Computed values

Formula, Space group, Case, Theory, Remark, Result, expt.
Cs2UO2Cl4, #12, ε_biax = +1.5% in the (001) plane, DFT-r2SCAN, -, lattice parameter a 12.19 angstrom; b-axis lattice constant 7.829 angstrom; c-axis length 5.800 angstrom; ρ_calc 4.141 g/cc; avg. NN distance r_NN 2.521 angstrom; shortest center-to-vertex distance in the U coordination polyhedron 1.780 angstrom, "Cs2UO2Cl4 (C2/m): a = 11.929, b = 7.704, c = 5.816 Å (X-ray diffraction, on the paper's own axes)"
K2ZrCu2S4, #12, -, PET-OMat-S (machine-learned potential), -, Hill-averaged shear modulus G_H 25.92 GPa; Hill Young's modulus E_H 65.43 GPa; ν (Hill average) 0.262; longitudinal sound speed in the polycrystalline material 4.644 km s⁻¹; polycrystalline shear wave velocity 2.636 km s⁻¹; Debye temperature (elastic) 316.2 K, -
Nb3CrC3, R3m, +0.75% biaxial strain in the (0001) plane, DFT-r2SCAN, -, computed E_gap 0.00 eV, -
AgAlSTe, C2, C2 order, DFT-r2SCAN, doubtful, directional harmonic mean hole mass ⟨1/m_h*⟩⁻¹ 0.669 m₀, -
Sr2Ca2Ga3GeN4, #6, -, DFT-PBEsol, -, mean distance between the Ga site and its first-shell neighbors 1.853 angstrom, -
SnMgS2, #122, -, WC, -, cell volume per atom 27.8 A^3/atom, -
LiYO2, #129, -, rev-vdW-DF2, -, average electron effective mass 0.56 m₀, -
Na2SeS, P63mc, "+1.6% biaxial strain in the (10-10) plane, other dimensions held", GW (G0W0@r2SCAN), -, computed lowest direct band-gap energy E_dir 2.730 eV, -
TiZnIn, P63/mmc, -, DFT-PBEsol, without LO-TO splitting, top zone-centre optical mode 225 cm⁻¹, -
Nb2V3Mo2, #166, -, DFT-PBEsol, -, bulk modulus 213 GPa, -
SrMoS3, Pm-3m, at 1.5 GPa, DFT (LDA), -, cell volume per atom 20.3 A^3/atom, -
HfTiAg3, #99, same cell size and shape as HfTiCu3, SCAN+rVV10, -, density of states N(E) averaged over approximately E_F ± 0.2 eV 0.332 states/eV per atom; spin polarisation near the Fermi level -4.99 %; largest atomic spin magnetic moment 0.438 μB, -